[RPA@PBEsol] cubic Co7Pt (Fm-3m, #225) (remark: doubtful: it includes the strain energy of another functional's geometry): formation energy = -0.05 eV/atom
[r²SCAN+rVV10] cubic Cs2ThCl6 (111) (Fm-3m, #225), 12.3 Å film: ionization potential = 7.38 eV
[DFT-r2SCAN] alpha-stannous oxide, two-dimensional (2D) nanosheet, 2 layers: EA = 3.46 eV [experimental value: SnO (P4/nmm): electron affinity 3.8 eV (printed film about 4 nm thick, UPS)]
[DFT-PBEsol] hexagonal lanthanum yttriate (LaYO3) (P-6m2, #187): calculated bandgap = 1.75 eV
[HSEsol] tetragonal LiVO2 (I41/amd, #141), neutral interstitial oxygen, 32-atom cell: total magnetic moment per cell = 0.000 Bohr magnetons, largest local magnetic moment (spin contribution) = 1.558 Bohr magnetons
[DFT-PBEsol] monoclinic Ag2Zn8Ga (001) (C2/m, #12), 12.7 Å film: surface energy σ = 1.05 J m-2
[DFT-r2SCAN] trirutile-type magnesium ditantalate, scandium incorporated on the tantalum sublattice, 1 in 8: ΔE_sub = 4.01 eV
[DFT-r2SCAN] triclinic ScSe2 (P-1, #2), two-dimensional (2D) nanosheet, 3 layers (remark: doubtful): average electron effective mass = 0.86 mₑ
[DFT-r2SCAN] ScRh4Ga3 (Pmmm), neutral Rh-on-Ga antisite (next to 4 Ga, 8 Rh and 2 Sc), 32-atom cell: density of states within about 0.4 eV of the Fermi energy = 0.379 states/eV per atom
[DFT-PBEsol] hexagonal Sr2AgPdAu8 (P-6m2, #187): formation energy = -0.45 eV/atom
[DFT-HSE06] monoclinic Cu2GeS3 (Cc): average distance from Ge to its 4 nearest neighbors = 2.252 Å
[DFT-r2SCAN] monoclinic barium iridium trioxide (C2/m, #12): lattice parameter along the a axis = 10.03 Å, unit cell dimension b = 5.759 Å, c lattice constant = 15.15 Å, β (conventional cell) = 104.1 ° [experimental value: a = 10.018, b = 5.752, c = 15.187 Å (single crystal, 295 K, single-crystal XRD, on the paper's own axes)]
[DFT-r2SCAN] β-Ti3Au (Pm-3n, #223), lithium incorporated on the titanium sublattice, 1 in 24: density of states within about 0.4 eV of the Fermi energy = 1.036 states/eV per atom
[DFT (LDA)] tetragonal Mg2TiAu3 (101) (P4/mmm, #123), 12.1 Å film: magnetization M = 0.16 μB per atom
[GAM] monoclinic Sr2HfTiO6 (C2/m, #12), neutral fluorine in an interstitial position, 30-atom cell, from the pure elements (remark: doubtful: it includes the strain energy of another functional's geometry): defect formation enthalpy ΔH_f = 0.02 eV
[r²SCAN+D3(BJ)] tetragonal SrAgZnSi2 (100) (I-4m2, #119), 4.3 Å film: work function φ = 3.46 eV